Crystal & Space group & Case & Theory & Remark & Result & measured \\
\hline
SnPbO₂ & P4mm & free-standing 2D crystal, 2L & DFT (LDA) & - & mean electron effective mass 0.39 m_e & - \\
Nb₃ZrC₄ & R-3m & P_C center (next to 6 Nb), 1 in every 16 substituted & DFT-PBE & - & density of states within about 0.4 eV of the Fermi level 0.305 states/eV per atom & - \\
Sn₂SiGeO₈ & Immm & - & DFT-r2SCAN & - & formation energy -2.01 eV/atom & - \\
GaAlNAs & R3m & - & AM05 & - & density of states within about 0.4 eV of the Fermi level 0.145 states/eV per atom & - \\
Pt₂CoFe & Cmmm & Ni_Co center (next to 2 Co, 2 Fe and 8 Pt), doped with 25% nickel & DFT-PBEsol & - & density of states within about 0.4 eV of the Fermi level 1.012 states/eV per atom; spin polarisation near the Fermi level -42.73 %; net spin moment of the cell 20.97 μB; largest spin moment on one atom 2.986 μB & - \\
KO3Cl phase II & R3m & - & DFT (LDA) & - & computed band gap 4.52 eV & KO3Cl (P21/m): band gap = 8.0 eV (reflection and photoemission yield spectra) \\
NaNO2 & Imm2 & (010) surface, 13.5 Å film & HSE06@PBE & - & ionization energy 7.56 eV & - \\
CaLi₂SiO₄(100) surface & I-42m & film 7.6 angstroms in thickness & HSE06@PBE & - & computed band gap 5.37 eV & - \\
Ge₂Hf₃SiN₈ & Pm & - & PET-OMAD-S (machine-learned potential) & - & formation energy -0.98 eV/atom & - \\
Bi₂O₃(001) surface & P-42₁c & film 8.3 angstroms in thickness & optB88-vdW & doubtful: it includes the strain energy of another functional's geometry & surface energy 0.82 J/m2 & - \\
ZrHfBa₂SO₅ & Imma & - & AM05 & - & mean electron effective mass 0.51 m_e & - \\
Al₂O₃ & R3m & V_O⁰ center (site 2 of 3), Al-rich environment, 35 atoms per supercell & PET-OMat-S+D3(BJ) (machine-learned potential) & - & formation energy 1.61 eV & - \\
VMoS₃Se & P3m1 & Vac_Se⁰ center, 24-atom supercell & PBE+D3(BJ) & - & density of states within about 0.4 eV of the Fermi level 0.376 states/eV per atom; spin polarisation near the Fermi level -24.84 %; net spin moment of the cell 3.095 μB; largest spin moment on one atom 0.707 μB & - \\
GaBP₂ & P3m1 & V_P⁰ center (next to 3 B and 1 Ga), 36-atom supercell & DFT-PBEsol & - & mean outward shift of the defect site's first shell of neighbours 0.114 Å; largest shift of a host atom 0.639 Å & - \\
VTl₂CS & P-6m2 & - & DFT (LDA) & - & volume 18.7 Å³/atom & - \\
BAlAsSb & R3m & (11-20) surface, 3.8 Å film & DFT-r2SCAN & doubtful: it includes the strain energy of another functional's geometry & surface energy 0.69 J/m2 & - \\
InGa4Sb5 & Cm & neutral Sb vacancy (site 1 of 5), 30-atom cell & DFT-r2SCAN & - & computed widest gap near the Fermi level 0.236 eV; computed gap between filled and empty levels 0.000 eV & - \\
CoNiCu & I4mm & - & SCAN & - & density of states within about 0.4 eV of the Fermi level 0.799 states/eV per atom; spin polarisation near the Fermi level -60.31 %; largest spin moment on one atom 1.931 μB & - \\
α-cristobalite SiO2 & P41212 & - & DFT-PBEsol & - & volume 14.7 Å³/atom & volume = 14.36 Å³/atom (301 K, diffraction) \\
Zn₂SSe(11-20) surface & R3m & film 7.8 angstroms in thickness & Stillinger-Weber (force field) & - & surface energy 1.04 J/m2 & - \\
CuLaSbO & P4/nmm & Ge_Sb center, doped with 25% germanium & DFT-PBE & - & lattice constant a 4.234 Å; lattice constant c 8.901 Å; mean distance from the doped site to its 4 nearest neighbours 2.407 Å; change in volume per atom -4.391 % & - \\
Pt₃Sc & - & (111)-oriented slab, roughly 9 Å in thickness, outermost Sc sites occupied by Al & DFT-PBE & - & mean distance to the nearest neighbour 2.719 Å; height between the outermost atoms 6.812 Å; distance from a replaced site to the nearest atom of the rest of the film 2.697 Å & - \\
ZrSnSe4 & I-4 & - & PET-OMat-S+D3(BJ) (machine-learned potential) & - & volume 29.8 Å³/atom & - \\
Ba4BiAsSb2O12 & I4/mmm & - & MACE-MPA-0 (machine-learned potential) & - & formation energy -2.11 eV/atom & - \\